compound, space group, case, functional, remark, result, measured
monoclinic TiMoSi4, No. 12, -, rev-vdW-DF2, doubtful: it includes the strain energy of another functional's geometry, formation enthalpy -0.3 eV atom⁻¹, -
orthorhombic palladium tetrafluoride, No. 64, "two-dimensional structure, 2-layer stack", r²SCAN+D3(BJ)-ATM, -, N(E) within ~0.2 eV of EF 0.450 states/eV per atom, -
rhombohedral Sc7BCl12, No. 148, "Mg replacing Sc (MgSc) (next to 6 Cl), 1-in-14 replacement", MACE-MPA-0 (machine-learned potential), -, substitutional energy 0.2 eV, -
hexagonal KLiS, No. 194, -, HSE06, -, theoretical minimum direct band gap 3.772 eV, -
Fe2CoAl4, I4/mmm, "neutral Co vacancy, 28-atom cell", r2SCAN, -, average outward displacement of the defect's nearest neighbors 0.005 Å; maximum host-atom displacement Δr_max 0.051 Å, -
rhombohedral Ti3AlN, No. 166, -, r2SCAN, -, volume 14 Å³/atom, -
YNiGe, Pnma, "neutral Ni-on-Ge antisite, 24-atom cell, from the pure elements", PBEsol, -, defect formation enthalpy ΔHf 1.8 eV, -
monoclinic CoIrSb2P2, No. 7, -, SCAN, doubtful: it includes the strain energy of another functional's geometry, excess enthalpy over a mechanical mixture of P21/c IrSbP and P21/c CoSbP 14.60 meV per atom, -
MgHf4S8, C2/m, "neutral S vacancy (site 1 of 3), 26-atom cell, from the pure elements", AM05, doubtful: it includes the strain energy of another functional's geometry, defect formation enthalpy ΔHf 4.3 eV, -
Nb2W3Si3C8, P3m1, "Ga substituting for Si (site 1 of 3), 8.33% Ga", r2SCAN, -, N(E) within ~0.4 eV of EF 0.416 states/eV per atom, -
cubic Cs2RbGaF6, No. 225, "(110) surface, 9.7 Å thin film", rev-vdW-DF2, -, theoretical E_gap 4.8 eV, -
tetragonal titanium trialuminide, No. 139, "Fe replacing Al (FeAl) (site 2 of 5), doped with 8.33% iron", PBEsol, -, cell length a 3.840 Å; unit-cell parameter c 32.96 Å; average bond length at the dopant site (12 nearest neighbors) 2.707 Å; per-atom volume change ΔV/V0 -2.060 %, -
CaPd4Al6, P-6m2, "neutral Al interstitial, 33-atom cell", TM, -, N(E) within ~0.4 eV of EF 0.325 states/eV per atom, -
cubic silicon dioxide, No. 229, "neutral vacancy on the O sublattice (VO) (site 1 of 2), Si-rich environment, 24 atoms per supercell", vdW-DF2, -, defect formation enthalpy ΔHf 1.5 eV, -
orthorhombic Cu2BiSbS2F4, No. 38, -, r2SCAN, -, harmonic average of the effective mass of holes over crystal directions 2.620 m_0, -
epsilon-gallium(II) selenide, -, "In replacing Se (InSe) (site 2 of 2), 1-in-16 replacement", PBEsol, -, theoretical largest Eg near the Fermi energy 0.206 eV; theoretical electronic gap between occupied and empty levels 0.000 eV, undoped GaSe (P-6m2): band gap 2.0 eV (300 K)
orthorhombic NbCo3, No. 59, "(001) surface, 9.0 Å thin film", PBEsol, -, vacuum work function 4.2 eV, -
tetragonal MgCdS2, No. 115, "(100) surface, 14.2 Å thin film", MACE-MPA-0 (machine-learned potential), -, surface energy per unit area 0.4 J m⁻², -
tetragonal Ag15InSn4, No. 123, "neutral Sn-on-Ag antisite (SnAg) (site 1 of 6), 40-atom host supercell", PBEsol, -, N(E) within ~0.4 eV of EF 0.308 states/eV per atom, -
tetragonal V2NbTa2C5, No. 139, "(110) surface, 6.5 Å thin film", HSE06, -, theoretical E_gap 0.0 eV, -
TiNb, -, "(110) film, about 10 Å thick", r2SCAN, -, N(E) within ~0.2 eV of EF 1.494 states/eV per atom, -
tetragonal MnCoPd3Ni3, No. 99, "Ti replacing Mn (TiMn), 1-in-4 replacement", r2SCAN, -, substitutional energy -0.8 eV, -
hexagonal LaPdSi, No. 194, "(11-20) surface, 4.2 Å thin film", HSE06, -, N(E) within ~0.2 eV of EF 0.736 states/eV per atom, -
CuRe2Co3Si3, Amm2, -, MACE-MPA-0 (machine-learned potential), doubtful: it relaxed to a cell whose proportions differ from the given one's by over 8%, formation enthalpy -0.2 eV atom⁻¹, -
MgNi5P2, Immm, -, HSE06, -, theoretical E_gap 0.0 eV, -
Rb2LiCrBr6, P-3m1, -, LDA, doubtful: it includes the strain energy of another functional's geometry, formation enthalpy -1.7 eV atom⁻¹, -
monoclinic SnPbSi4Ge6, No. 5, -, PBEsol, -, isotropic shear modulus μ (Hill approximation) 44.47 GPa; Young's modulus (Voigt–Reuss–Hill average) 109.5 GPa; highest phonon frequency at q = 0 for the cell used in the calculation 397.3 cm-1; excess enthalpy over a mechanical mixture of C2221 SnSi2Ge3 and C2221 PbSi2Ge3 0.816 meV per atom; Hill-averaged Poisson ratio 0.232; aggregate compressional wave velocity VP 5.006 km s⁻¹, -
Sn5GeSi6N16, P1, -, HSE06, -, theoretical E_gap 3.2 eV, -
tetragonal ScZrInGa, No. 99, "(110) surface, 8.7 Å thin film", TASK, -, vacuum work function 3.3 eV, -
rhombohedral Ir3Sn4, No. 166, "(10-11) surface, 7.1 Å thin film", optPBE-vdW, -, vacuum work function 4.5 eV, -
monoclinic In4S3Se3, No. 5, -, HSE06, -, cell length a 11.71 Å; unit-cell edge length b 6.750 Å; unit-cell parameter c 7.219 Å; density 5.509 g/cm^3; average nearest-neighbor distance 2.586 Å; lattice parameter β (conventional cell) 123.1 deg, -
V4Mo, R-3m, "(0001) surface, 17.4 Å film", LDA, -, vacuum work function 4.1 eV, -